We ran DFT-HSE06 on Y4As3Te (Pmmm, No. 47) and found that its density of states within about 0.4 eV of the Fermi level is 0.210 states/eV per atom. We ran rMS-RPBEl on W substituting for Hf in Mg3Hf2 (R-3m) (1 in 14) and found that its density of states within about 0.4 eV of the Fermi level is 0.656 states/eV per atom. When Y6AsSe5 (C2/m) is calculated with WC, the density of states within about 0.4 eV of the Fermi level is 0.434 states/eV per atom. We ran DFT-HSE06 on a substitutional Sn impurity at the In site (Sn(In)) (next to 3 Co and 3 Cu) in Co-Cu-In compound CoCuIn3 (P3m1, No. 156) (1 in 18) and found that its density of states within about 0.4 eV of the Fermi level is 0.299 states/eV per atom. We ran DFT-PBEsol on the Ti-Pd-Ir compound Ti11PdIr4 (Cc, No. 9) (far pair) and found that its density of states within about 0.4 eV of the Fermi level is 1.132 states/eV per atom. When a neutral Ge vacancy (next to 1 Si and 3 Sn) in GeSiCSn (Pm) (32-atom cell) is calculated with DFT-r2SCAN, the density of states within about 0.4 eV of the Fermi level is 0.130 states/eV per atom. When a substitutional Ti impurity at the vanadium site (Ti(V)) (site 3 of 3) in Ta-V-Rh compound Ta4V3Rh (P4/mmm, No. 123) (1 in 12) is calculated with DFT-HSE06, the density of states within about 0.4 eV of the Fermi level is 0.857 states/eV per atom. When a substitutional Al impurity at the Si site (Al(Si)) in rhodium silver silicide Rh2AgSi (P4/mmm, No. 123) (1 in 8) is calculated with r2SCAN+D3(BJ), the density of states within about 0.4 eV of the Fermi level is 0.460 states/eV per atom. We ran HISS on Sr2Pt4GaAl3 (P-4m2) and found that its density of states within about 0.4 eV of the Fermi level is 0.360 states/eV per atom. We ran DFT-PBEsol on the zirconium tantalum niobium nitride ZrTaNbN (P4/nmm, No. 129) and found that its density of states within about 0.4 eV of the Fermi level is 0.664 states/eV per atom and its energy of mixing from ZrNb2N and ZrTa2N in the P4/nmm structure is -2.578 meV/atom. We ran DFT-HSE06 on Au substituting for Pt in Ru5Pt4 (I4/mmm) (1 in 12) and found that its density of states within about 0.4 eV of the Fermi level is 0.675 states/eV per atom. When the cerium palladium antimonide CePdSb (P6_3/mmc, No. 194) is calculated with DFT-r2SCAN, the density of states within about 0.4 eV of the Fermi level is 0.660 states/eV per atom, the spin polarisation near the Fermi level is 64.69 % and the largest spin moment on one atom is 0.979 μB. In the lab, CePdSb (phase not stated) shows an ordered moment of 0.9 μB (for Ce, low temperature). When the Sc-Mn-Ni compound ScMnNi4 (F-43m, No. 216) is calculated with DFT (LDA), the density of states within about 0.4 eV of the Fermi level is 0.848 states/eV per atom, the spin polarisation near the Fermi level is -35.42 % and the largest spin moment on one atom is 4.018 μB. We ran DFT-r2SCAN on AgAuIn2Sn2 (P-4m2) (remark: doubtful) and found that its density of states within about 0.4 eV of the Fermi level is 0.335 states/eV per atom. When a substitutional Mn impurity at the Ru site (Mn(Ru)) in Ru-Co-Al compound RuCo2Al3 (P4/mmm, No. 123) (1 in 4) is calculated with mBEEF (remark: doubtful), the density of states within about 0.4 eV of the Fermi level is 0.307 states/eV per atom, the spin polarisation near the Fermi level is -12.15 %, the net spin moment of the cell is 3.842 μB and the largest spin moment on one atom is 3.244 μB. We ran DFT-r2SCAN on a substitutional Cl impurity at the O site (Cl(O)) in infinite-layer CuCaO2 (1 in 16) and found that its density of states within about 0.4 eV of the Fermi level is 0.162 states/eV per atom. When a substitutional Sb impurity at the Si site (Sb(Si)) in yttrium rhodium silicide YRh4Si2 (P4_2/mnm, No. 136) (1 in 8) is calculated with DFT-HSE06, the density of states within about 0.4 eV of the Fermi level is 0.412 states/eV per atom. We ran GAM on a neutral Y vacancy in Y2Au2In (P4/mbm) (30-atom cell) and found that its density of states within about 0.4 eV of the Fermi level is 0.670 states/eV per atom. We ran r2SCAN+rVV10 on Co substituting for Ir (next to 2 In and 10 Ir) in Ir8In (I4/mmm) (1 in 24) and found that its density of states within about 0.4 eV of the Fermi level is 1.065 states/eV per atom, its spin polarisation near the Fermi level is 0.10 %, its net spin moment of the cell is 2.451 μB and its largest spin moment on one atom is 2.042 μB. We ran HSE06+D3(BJ) on a neutral Ta-on-Hf antisite (Ta(Hf)) (site 1 of 2) in hafnium tantalum selenide Hf3TaSe8 (P-3m1, No. 164) (36-atom cell) and found that its density of states within about 0.4 eV of the Fermi level is 0.267 states/eV per atom. We ran DFT-PBEsol on a substitutional Nb impurity at the Ti site (Nb(Ti)) (site 2 of 2) in titanium gallium oxide Ti3GaO (Cmcm, No. 63) (1 in 18) and found that its density of states within about 0.4 eV of the Fermi level is 0.659 states/eV per atom. We ran vdW-DF-C09 on triclinic CuWO4 (P-1) (remark: not the ground state) and found that its density of states within about 0.4 eV of the Fermi level is 0.405 states/eV per atom and its largest spin moment on one atom is 0.000 μB. When it is measured, the ordered moment is 0.67 μB (triclinic cuproscheelite, for Cu). We ran DFT-r2SCAN on a 2D sheet of Nb2CSe2 and found that its density of states within about 0.4 eV of the Fermi level is 0.233 states/eV per atom. When a substitutional Cu impurity at the Pt site (Cu(Pt)) in Nb-Ru-Pt compound NbRuPt2 (P4/mmm, No. 123) (25% Cu) is calculated with DFT-r2SCAN, the density of states within about 0.4 eV of the Fermi level is 0.420 states/eV per atom.